Computed values

PBE run on Ta5C6 [P63/mcm, hexagonal] finished: E_form = -0.22 eV per atom
BLYP run on TiSiO4 [F-43m, cubic] finished: E_form = -2.99 eV per atom
PBEsol run on AlCuTe2 [R-3m, rhombohedral] (remark: doubtful: it includes the strain energy of another functional's geometry) finished: E_form = -0.15 eV per atom
PET-MAD-S 1.6 (machine-learned potential) run on Ti3Mo3Al2C4 [P-3m1] finished: E_form = -0.57 eV per atom
rev-vdW-DF2 run on ordered TiS0.5Se1.5 [P3m1, trigonal] finished: E_form = -1.11 eV per atom
MACE-MPA-0 (machine-learned potential) run on Mo2WV2C5 [R-3m, rhombohedral] finished: E_form = -0.06 eV per atom
rVV10 run on ScGe2InTe5 [P3m1, trigonal] finished: E_form = -0.42 eV per atom
r2SCAN run on NiHfSi2 [P4/mmm, tetragonal] finished: E_form = -0.40 eV per atom
MACE-MPA-0 (machine-learned potential) run on BiCd2 [P-6m2, hexagonal] finished: E_form = 0.09 eV per atom
PBEsol run on Pb3Sn2S4Se [Cm] (remark: doubtful) finished: E_form = -0.56 eV per atom
SevenNet-l3i5 (machine-learned potential) run on Ba3HfTi2O9 [Amm2] finished: E_form = -3.19 eV per atom
PBE run on Ni4Pd [R-3m, rhombohedral], FM ordering (remark: doubtful: it includes the strain energy of another functional's geometry) finished: E_form = 0.08 eV per atom
SevenNet-0 (machine-learned potential) run on InScSi2O7 [C2/m, monoclinic] finished: E_form = -2.75 eV per atom
PET-OMAD-S (machine-learned potential) run on W2Mo2SSe7 [P3m1] (remark: doubtful: it includes the strain energy of another functional's geometry) finished: E_form = -0.69 eV per atom
SCAN run on hexagonal VB2 (remark: doubtful: it includes the strain energy of another functional's geometry) finished: E_form = -0.73 eV per atom; vs lab value: formation enthalpy = -203.9 kJ/mol (hexagonal)
PBE+U run on VSrKO3 [Cmce, orthorhombic] finished: E_form = -2.48 eV per atom
PBEsol run on CuAgBr2 [R-3m, rhombohedral] finished: E_form = -0.27 eV per atom
PW91 run on Cs2Sc2SO3 [R-3m] finished: E_form = -2.51 eV per atom
LDA+SOC run on auricupride (Cu3Au) finished: E_form = -0.05 eV per atom; vs lab value: formation enthalpy = -28.45 kJ/mol (quoted from Orr)
PBEsol run on In2CdGeO6 [R3, rhombohedral] finished: E_form = -1.58 eV per atom
MACE-MPA-0 (machine-learned potential) run on ordered BaHf0.5Zr0.5O3 [P4/mmm, tetragonal] finished: E_form = -3.45 eV per atom
PBE+D3(BJ) run on ReTaSe4 [P-6m2, hexagonal] finished: E_form = -0.47 eV per atom
PBEsol run on ordered RuNiSi0.5Ge1.5 [Pm, monoclinic] finished: E_form = -0.42 eV per atom
PBEsol run on NbAg3S4 [P-43m, cubic] finished: E_form = -0.48 eV per atom
PBEsol run on SnLiSc [F-43m, cubic] finished: E_form = -0.39 eV per atom
PW91 run on HfTaN2 [P4/mmm] (remark: doubtful: it includes the strain energy of another functional's geometry) finished: E_form = -1.50 eV per atom
TPSS run on ordered PbTe0.5S0.5 [Ima2, orthorhombic] (remark: doubtful: it includes the strain energy of another functional's geometry) finished: E_form = -0.32 eV per atom
PBE run on W2Pb3O9 [R-3c, rhombohedral] (remark: doubtful: it includes the strain energy of another functional's geometry) finished: E_form = -1.70 eV per atom
PBEsol run on LaAlPAs [Pmm2] finished: E_form = -0.64 eV per atom
LDA run on Ge2GaSbTe5 [R3m, rhombohedral] (remark: doubtful: it includes the strain energy of another functional's geometry) finished: E_form = -0.11 eV per atom
PBEsol run on NbTa2Ge3 [P-3m1, trigonal] finished: E_form = -0.01 eV per atom
PET-OMat-S (machine-learned potential) run on Al3Sc4N7 [C2/m, monoclinic] finished: E_form = -1.59 eV per atom